Calculated properties

[SevenNet-l3i5 (machine-learned potential)] Ti [Fm-3m]: atomic volume = 17 Å³ per atom; vs measured: Ti (P63/mmc): volume = 17.64 Å³/atom (diffraction)
[CHGNet 0.3.0+D3(BJ) (machine-learned potential)] MoWS2Se2 [R3m], at 2 GPa: atomic volume = 18 Å³ per atom
[GGA-PBEsol] CeC3O6H3 [R3m]: atomic volume = 10 Å³ per atom; vs measured: volume = 10.49 Å³/atom (296 K, diffraction)
[GFN1-xTB (tight binding)] In2PAs [P3m1]: atomic volume = 27 Å³ per atom